TPSSh gives AlBAs2 (P-4m2) (-0.8% uniaxial strain along [001]) a calculated smallest valence-to-conduction band gap at the same k-point of 1.308 eV.
r2SCAN predicts that Cd5SeTe4 (R3m) (-2% biaxial strain in the (0001) plane) has a calculated smallest valence-to-conduction band gap at the same k-point of 0.785 eV. Experiment gives unstrained Cd5SeTe4 (alloy, F-43m) a band gap of 1.43 eV (photoluminescence).
r2SCAN gives Zn2AgCuRb2Se4 (C2/m) (-2.4% uniaxial strain along [100]) a calculated smallest valence-to-conduction band gap at the same k-point of 2.156 eV.
DD-r2SCANH+SOC predicts that BiInCs2IBr5 (P1) (remark: doubtful: the k-mesh, or the interpolation on it, may be too coarse) has a calculated smallest valence-to-conduction band gap at the same k-point of 0.373 eV.
r2SCANh gives Ga5InSb6 (P3m1) a calculated smallest valence-to-conduction band gap at the same k-point of 0.510 eV.
HSE06+D3 predicts that gamma-GaSe has a calculated smallest valence-to-conduction band gap at the same k-point of 1.897 eV. In the lab, GaSe (R3m) shows a band gap of 2.0 eV.
DSH+SOC predicts that Ga6InP7 (R3m) (+2% biaxial strain in the (0001) plane, other dimensions held) has a calculated smallest valence-to-conduction band gap at the same k-point of 1.914 eV.
PBEsol gives Au2KRbSeS (Amm2) (-1% biaxial strain in the (001) plane) a calculated smallest valence-to-conduction band gap at the same k-point of 2.022 eV.
SCAN predicts that LiO (C2/m) has a calculated smallest valence-to-conduction band gap at the same k-point of 3.372 eV. Measurements on LiO (P63/mmc) find an optical gap of 3.0 eV (powder, 295 K, UV/Vis diffuse reflectance).
HSE06 predicts that B2NP (Pmn2_1) (+5.4% shear strain between [100] and [010]) has a calculated smallest valence-to-conduction band gap at the same k-point of 1.545 eV.
GW (G0W0@HSE06) predicts that CuK5O2Te (P4/mmm) has a calculated smallest valence-to-conduction band gap at the same k-point of 2.964 eV.
HSE06+D3(BJ) gives NbTaO2Br4I2 (Cm) (+1.6% uniaxial strain along [001], other dimensions held) a calculated smallest valence-to-conduction band gap at the same k-point of 1.814 eV.
HSE06 predicts that Hg2Be2STe3 (Pmm2) (-3% biaxial strain in the (001) plane) has a calculated smallest valence-to-conduction band gap at the same k-point of 0.818 eV, a strain energy per atom of 11.37 meV atom⁻¹ and an average in-plane normal stress (+ tensile, − compressive) of -2.421 GPa.
r2SCAN predicts that Be4CsAs3 (P4/mmm) has a calculated smallest valence-to-conduction band gap at the same k-point of 1.134 eV.
r2SCANh predicts that CuCaTeF (P4/nmm) has a calculated smallest valence-to-conduction band gap at the same k-point of 2.884 eV.
HSE06+D3 predicts that S (C222_1) has a calculated smallest valence-to-conduction band gap at the same k-point of 2.958 eV.
optB88-vdW predicts that Ge3Sn2SeTe4 (I4mm) (remark: doubtful: the gap is so narrow that the bands may be crossed or inverted) has a calculated smallest valence-to-conduction band gap at the same k-point of 0.204 eV.
PBE0-1/3 gives AlInMgTe4 (I-4) (+2% uniaxial strain along [100]) a calculated smallest valence-to-conduction band gap at the same k-point of 3.479 eV.
evGW0@r2SCAN gives B3 AlAs (-0.75% biaxial strain in the (110) plane) a calculated smallest valence-to-conduction band gap at the same k-point of 3.363 eV. When unstrained AlAs (F-43m) is measured, the smallest direct gap is 3.02 eV (300 K).
TASK gives NbOClBr2 (C2) a calculated smallest valence-to-conduction band gap at the same k-point of 2.731 eV.
SCAN+rVV10 gives KAlO2 (P63/mmc) a calculated smallest valence-to-conduction band gap at the same k-point of 5.430 eV.
LDA predicts that GaBrI2 (C2/m) has a calculated smallest valence-to-conduction band gap at the same k-point of 1.942 eV.
DD-PBE0+SOC predicts that La2LiO3H (Immm) has a calculated smallest valence-to-conduction band gap at the same k-point of 4.290 eV.
HSE06 gives AlBP2 (P3m1) a calculated smallest valence-to-conduction band gap at the same k-point of 2.107 eV.
optB88-vdW gives GaAlSSe2 (R3m) a calculated smallest valence-to-conduction band gap at the same k-point of 1.374 eV.
HISS gives SiP (R3m) a calculated smallest valence-to-conduction band gap at the same k-point of 3.025 eV. In experiments on SiP (Cmc21), the band gap is 1.71 eV.
HSE06 predicts that Ge5Si3 (Pm) has a calculated smallest valence-to-conduction band gap at the same k-point of 0.853 eV.
HSE06 predicts that AlHg2AgTe4 (I-42m) (at 1.5 GPa) has a calculated smallest valence-to-conduction band gap at the same k-point of 1.023 eV.
WC predicts that BiLiRb2Cl6 (Fm-3m) has a calculated smallest valence-to-conduction band gap at the same k-point of 3.869 eV.
B3LYP gives Al2NP (Pmc2_1) (-4.5% uniaxial strain along [010]) a calculated smallest valence-to-conduction band gap at the same k-point of 2.419 eV.
r2SCAN+D4 predicts that AlZnBO4 (I-4) has a calculated smallest valence-to-conduction band gap at the same k-point of 5.074 eV.
PBE0-1/3+SOC gives Sn3Zr2S7Se3 (P3m1) a calculated smallest valence-to-conduction band gap at the same k-point of 2.853 eV.